First-principles data

Task: estimate the PET-MAD-S 1.6 (machine-learned potential) result for In$_{2}$SrBa$_{2}$AsP$_{3}$ (Cm).
Answer: atomic volume 28.7 A^3/atom

Task: estimate the PET-MAD-S 1.6 (machine-learned potential) result for In$_{3}$AlP$_{3}$Sb (Pm) (-2.4% uniaxial deformation along [100]).
Answer: atomic volume 26.1 A^3/atom

Q: What does r²SCAN give for Ir$_{2}$Nb$_{3}$Ti$_{3}$ (Pmm2)?
A: The atomic volume is 16.3 A^3/atom.

Q: What does r²SCAN give for Zn3TiRh4 (P4/mmm)?
A: The atomic volume is 13.5 A^3/atom.

Q: What does PBEsol give for Hg$_{3}$K$_{3}$Rb$_{3}$Te$_{2}$Se (Imm2) (under 2 GPa)?
A: The atomic volume is 31.5 A^3/atom.

In the lab, unstrained AlSb (F-43m) shows a volume of 28.86 Å³/atom (diffraction).
Q: What does r²SCAN give for AlSb (F$\bar{4}$3m) ((111) in-plane biaxial strain of -1%)?
A: The atomic volume is 29.1 A^3/atom.

When unstrained Ti3Ag (P4/mmm) is measured, the volume is 17.31 Å³/atom (diffraction).
Q: What does EAM (force field) give for Ti3Ag (Pm-3n) (-1% biaxial strain in the (001) plane)?
A: The atomic volume is 18.1 A^3/atom.

As measured, NbLaBa2O6 (C2/m) has a volume of 16.10 Å³/atom (diffraction).
Task: estimate the PBEsol result for NbLaBa$_{2}$O$_{6}$ (C2/m).
Answer: atomic volume 15.8 A^3/atom

Task: estimate the r²SCAN result for SnAu$_{2}$Sb (R$\bar{3}$m) ((11$\bar{2}$0) in-plane biaxial strain of -1.5%).
Answer: atomic volume 22.8 A^3/atom

Q: What does r2SCAN+rVV10 give for Cu$_{4}$FeS$_{4}$ (I$\bar{4}$2m) (under 1.5 GPa)?
A: The atomic volume is 16.2 A^3/atom.

In the lab, MgAgSb (I-4c2) shows a volume of 22.27 Å³/atom (diffraction).
Task: estimate the r2SCAN-L result for MgAgSb (F-43m).
Answer: atomic volume 23.2 A^3/atom

Task: estimate the r²SCAN result for ZnO (P6$_{3}$mc) ((11$\bar{2}$0) in-plane biaxial strain of +1%).
Answer: atomic volume 11.9 A^3/atom